Calculated properties

AgBiV2O7 (silver bismuth vanadium oxide) [C2] by PBEsol -> cell volume per atom 15 Å³/atom
Ba3ZrNb2O9 (barium zirconium niobium oxide) [P4/mmm] by r2SCAN -> cell volume per atom 14 Å³/atom
YScAl4N6 (yttrium scandium aluminum nitride) [Cm] by PBEsol -> cell volume per atom 12 Å³/atom
Zr3Si5C8 [P-4] by rSCAN -> cell volume per atom 12 Å³/atom
ZnB2CSi [Pmn21], 3 GPa by PET-OMat-S (machine-learned potential) (remark: doubtful: it relaxed to a cell whose proportions differ from the given one's by over 8%) -> cell volume per atom 12 Å³/atom
GeGa4Te7 [P-3m1] by PBE+D3(BJ) -> cell volume per atom 26 Å³/atom
TiWRuPt intermetallic [P4mm] by PET-OMat-S (machine-learned potential) -> cell volume per atom 16 Å³/atom
In6P5As [C222] by r2SCAN -> cell volume per atom 26 Å³/atom
PbZnSnSe4 (lead zinc tin selenide) [I-4], -2% uniaxial strain parallel to [001] by r2SCAN -> cell volume per atom 31 Å³/atom
MoTl6 intermetallic [Fm-3m] by RPBE -> cell volume per atom 29 Å³/atom
ordered Tl3Si0.5Ge0.5F7 [Cmmm] by r2SCAN -> cell volume per atom 17 Å³/atom
Li2AgSn intermetallic [F-43m] by PBEsol -> cell volume per atom 17 Å³/atom; vs measured: volume = 17.58 Å³/atom (diffraction)
TaVSe5 (tantalum vanadium selenide) [Pm] by PBE (remark: doubtful: it relaxed to a cell whose proportions differ from the given one's by over 8%) -> cell volume per atom 31 Å³/atom
ordered ZnS0.5Se0.5 [P3m1], -1.5% uniaxial strain parallel to [0001] by Stillinger-Weber (force field) -> cell volume per atom 21 Å³/atom
Hf2TiMoC4 [C2/m], -1.5% uniaxial strain along [010] by r2SCAN -> cell volume per atom 11 Å³/atom
ZnGeN2 [P-6m2], 12 GPa by PBE+D3(BJ) -> cell volume per atom 11 Å³/atom; vs measured: ZnGeN2 (Pna21) at ambient pressure: volume = 11.40 Å³/atom (diffraction)